rock-salt tantalum(IV) carbide [Fm3̄m] by PBE0 => volume 11.0 Å³ per atom [observed: volume 11.04 Å³/atom (diffraction)]
double perovskite Sr₂YbNbO₆ by r2SCAN => computed least direct gap 1.05 eV
zirconium silicon sulfide [P4/nmm] by r²SCAN+D4 => elastic constant C33 208 GPa, elastic constant C44 92.9 GPa, elastic constant C66 133 GPa
orthorhombic perovskite strontium zirconium trioxide [Pnma] by PBE => lattice constant a 5.877 Å, lattice constant b 8.256 Å, lattice constant c 5.823 Å [observed: a = 4.101 Å (perovskite, on the paper's own axes)]
SrIn₂As₂ [P6₃/mmc] by vdW-DF-cx => isotropic shear modulus 29.4 GPa, isotropic Young's modulus 73.2 GPa, isotropic Poisson's ratio 0.245, elastic constant C11 89.1 GPa, elastic constant C12 26.1 GPa, elastic constant C13 28.2 GPa
mercury monochloride [I4/mmm] by rev-vdW-DF2 => energy of formation -0.64 eV per atom [observed: formation enthalpy -132.6 kJ/mol (tetragonal, 298 K)]
C15 ZrMo2 [Fd-3m] by revTPSS => isotropic shear modulus 64.0 GPa, isotropic Young's modulus 174 GPa, isotropic Poisson's ratio 0.357, elastic constant C11 277 GPa, elastic constant C12 166 GPa, elastic constant C13 166 GPa [observed: shear modulus 66.1 GPa (C15 Laves, polycrystal, corrected for porosity, sample contains 5% Mo, pulse-echo ultrasound)]
mullite-type Bi₂Fe₄O₉, geometry optimized at the r²SCAN+U level by r²SCANh => computed band gap 3.02 eV [observed: band gap 2.1 eV (approximate value)]
palladium [Fm3̄m] by PBE => elastic constant C33 201 GPa, elastic constant C44 60.0 GPa, elastic constant C66 60.0 GPa [observed: C44 71.6 GPa (single crystal, 298 K)]
Hg₇InS₆Cl₅ [P1̄], geometry optimized at the r²SCAN+rVV10 level by r²SCAN0 => computed band gap 3.39 eV [observed: Hg7InS6Cl5 (triclinic): band gap 2.54 eV]
cobalt thiophosphate [C2/m] by HSEsol => computed band gap 2.67 eV
barium nickel tetrafluoride [Cmc2₁] by HSE06+D3 (remark: in its own antiferromagnetic order) => net moment 0.00 μB per atom
AlB2-type ZrB2 [P6/mmm] by r²SCAN+D4 => elastic constant C33 449 GPa, elastic constant C44 263 GPa, elastic constant C66 266 GPa [observed: C33 436 GPa (hexagonal), C44 247.5 GPa (single crystal, 300 K), C66 255.4 GPa (single crystal, 300 K, rectangular parallelepiped resonance)]
Ba₂GdInTe₅ [Cmc2₁] by PBE (remark: in its own antiferromagnetic order) => net moment 0.00 μB per atom
Cs5P5Se12 [P-4] by AM05 => volume 35.1 Å³ per atom [observed: volume 33.46 Å³/atom (292 K, diffraction)]
ErAu₂ [I4/mmm] by BEEF-vdW => energy of formation -0.86 eV per atom
Cr₂₃C₆ [Fm3̄m] by vdW-DF-cx => energy of formation -0.14 eV per atom [observed: formation enthalpy -328.44 kJ/mol, or -0.11738 eV/atom (298 K)]
calcium wolframate [I4₁/a] by rev-vdW-DF2 => lattice constant a 5.247 Å, lattice constant c 11.361 Å [observed: a = 5.24, c = 11.38 Å (scheelite)]
hexagonal lutetium manganite [P6₃cm] by r2SCAN => volume 11.9 Å³ per atom [observed: volume 11.96 Å³/atom (293 K, diffraction)]
tungsten(IV) chloride [C2/m] by LAK => lattice constant a 11.873 Å, lattice constant b 6.611 Å, lattice constant c 8.159 Å, cell angle β 131.43 degrees [observed: a = 11.782, b = 6.475, c = 8.062 Å (single crystal, single-crystal X-ray diffraction, on the paper's own axes)]
Sr2CdGe2OS6 [P-421m] by r²SCANh => volume 24.2 Å³ per atom
skutterudite iridium triantimonide by MS2 => volume 25.0 Å³ per atom [observed: volume 24.73 Å³/atom (diffraction)]
RbCu₂VS₄ [Ama2] by BEEF-vdW => computed least direct gap 1.21 eV [observed: band gap 1.45 eV (optical measurement)]
YLF (lithium yttrium tetrafluoride) by vdW-DF2 (remark: without LO-TO splitting) => top optical phonon 452 cm⁻¹ [observed: highest zone-centre phonon 447 cm⁻¹ (Raman)]